First-principles data

According to HSE, RbScCl4 [No. 63] has a calculated E_g^dir of 4.62 eV.
As measured, InSeCl (CdCl2 type, R-3m) has a density of 4.52 g/cm³ (experimental density, not X-ray). According to HSE06+D3, InSeCl [No. 59] has a calculated E_g^dir of 1.68 eV, a mass per unit volume of 5.09 g/cm3 and a ΔE vs. competing phases of 49 meV per atom.
According to HSE, ThSi2As4 [No. 66] has a calculated E_g^dir of 0.74 eV.
According to r²SCAN, CsAu2F7 [No. 1] has a calculated E_g^dir of 2.36 eV.
At the HSE level, Cu2ZnGa2Se5 [No. 5] shows a calculated E_g^dir of 1.40 eV, a mass per unit volume of 5.39 g/cm3 and a ΔE vs. competing phases of 14 meV per atom.
According to r²SCAN, orthorhombic SrZrO3 [No. 62] has a calculated E_g^dir of 4.30 eV.
At the HSE level, half-Heusler LiMgSb [No. 216] shows a calculated E_g^dir of 2.20 eV.
According to HSE, Rb2GeBr2Cl2 [Fmm2] has a calculated E_g^dir of 2.49 eV.
At the HSE level, Ra3BaN4H4 [No. 107] shows a calculated E_g^dir of 2.08 eV and a calculated E_g (with SOC) of 1.89 eV.
At the r2SCAN+rVV10 level, ZrOI2 [No. 71] shows a calculated E_g^dir of 1.36 eV.
At the HSE level, Zn(OH)2 [No. 4] shows a calculated E_g^dir of 4.21 eV.
At the r²SCAN level, SrTeO3 [P1] shows a calculated E_g^dir of 4.27 eV.
According to HSE, K2CdP2O7 [No. 15] has a calculated E_g^dir of 5.92 eV.
At the HSE level, AgLaTe2 [No. 113] shows a calculated E_g^dir of 1.66 eV.
At the HSE level, LiBeScN2 [No. 156] shows a calculated E_g^dir of 3.88 eV.
At the HSE level, Sr3Ga2TiO8 [Pm] shows a calculated E_g^dir of 4.55 eV.
At the HSE level, KWOF5 [No. 8] shows a calculated E_g^dir of 6.01 eV.
According to HSE, Ba2HfTiO6 [Amm2] has a calculated E_g^dir of 4.71 eV.
According to HSE, BaSrNBr [R-3m] has a calculated E_g^dir of 2.38 eV.
According to HSE, RbGeBr3 [No. 148] has a calculated E_g^dir of 4.07 eV.
Measurements on SiO2 (P42/mnm) find an optical gap of 8.75 eV (single crystal, 290 K, optical absorption threshold). At the r2SCAN+rVV10 level, SiO2 [No. 9] shows a calculated E_g^dir of 6.30 eV.
According to HSE, DyBiOS2 [No. 129] (remark: 4f levels left out) has a calculated E_g^dir of 1.15 eV.
According to HSE, SrCd2Sb2 [No. 164] has a calculated E_g^dir of 0.67 eV.
At the HSE level, PbCN2 [No. 12] shows a calculated E_g^dir of 2.34 eV.
At the HSE level, Na7S2Cl3 [P3m1] shows a calculated E_g^dir of 3.74 eV.
In experiments on PbTiO3 (macedonite, tetragonal, P4mm), the density is 7.82 g/cm³ (natural mineral). According to HSE, PbTiO3 [R3m] has a calculated E_g^dir of 3.65 eV, a mass per unit volume of 8.06 g/cm3 and a ΔE vs. competing phases of 26 meV per atom.
According to HSE, Li2TaSbO6 [No. 13] has a calculated E_g^dir of 5.06 eV.
In experiments on CuCl (F-43m), the band gap is 3.3 eV (approximate). According to HSE, nantokite (CuCl) has a calculated E_g^dir of 2.44 eV.
When AgI (wurtzite, P63mc) is measured, the band gap is 2.8 eV (300 K). According to HSE, AgI [No. 186] has a calculated E_g^dir of 2.53 eV.
At the HSE level, BaTaO3F [No. 36] shows a calculated E_g^dir of 5.93 eV.
According to r²SCAN, BaN2 [No. 71] has a calculated E_g^dir of 0.29 eV.
According to r2SCAN+rVV10, Na2B2O5 [No. 5] has a calculated E_g^dir of 4.94 eV.